Zr3NbC4 [R-3m] by r²SCAN, harmonic → lowest zone-center optical phonon frequency from r2SCAN (imaginary modes shown as negative) 113 cm⁻¹, highest Γ-point phonon frequency without LO-TO splitting (r2SCAN) 685 cm⁻¹, lowest cell-doubling phonon frequency (r2SCAN, negative if imaginary) 76 cm⁻¹, r2SCAN imaginary soft-mode frequency (most negative value, 0 if none) 0 cm⁻¹, highest phonon frequency calculated with r2SCAN 685 cm⁻¹, average phonon frequency ⟨ω⟩ calculated with r2SCAN 375 cm⁻¹
Mg2GeO4 [P-3m1, no. 164] by r²SCAN, harmonic → lowest zone-center optical phonon frequency from r2SCAN (imaginary modes shown as negative) 130 cm⁻¹, highest Γ-point phonon frequency without LO-TO splitting (r2SCAN) 802 cm⁻¹, lowest cell-doubling phonon frequency (r2SCAN, negative if imaginary) 84 cm⁻¹, r2SCAN imaginary soft-mode frequency (most negative value, 0 if none) 0 cm⁻¹, highest phonon frequency calculated with r2SCAN 881 cm⁻¹, average phonon frequency ⟨ω⟩ calculated with r2SCAN 406 cm⁻¹; vs expt.: Mg2GeO4 (Fd-3m): highest zone-centre phonon 777 cm⁻¹ (powder, Raman)
SrScPt [P4/nmm, no. 129] by r²SCAN+rVV10, harmonic → lowest zone-center optical phonon frequency from r2SCAN (imaginary modes shown as negative) 57 cm⁻¹, highest Γ-point phonon frequency without LO-TO splitting (r2SCAN) 276 cm⁻¹, lowest cell-doubling phonon frequency (r2SCAN, negative if imaginary) 23 cm⁻¹, r2SCAN imaginary soft-mode frequency (most negative value, 0 if none) 0 cm⁻¹, highest phonon frequency calculated with r2SCAN 286 cm⁻¹, average phonon frequency ⟨ω⟩ calculated with r2SCAN 122 cm⁻¹
Fe2IrSi [F-43m, no. 216] by r²SCAN, harmonic → lowest zone-center optical phonon frequency from r2SCAN (imaginary modes shown as negative) 211 cm⁻¹, highest Γ-point phonon frequency without LO-TO splitting (r2SCAN) 300 cm⁻¹, lowest cell-doubling phonon frequency (r2SCAN, negative if imaginary) 96 cm⁻¹, r2SCAN imaginary soft-mode frequency (most negative value, 0 if none) 0 cm⁻¹, highest phonon frequency calculated with r2SCAN 333 cm⁻¹, average phonon frequency ⟨ω⟩ calculated with r2SCAN 219 cm⁻¹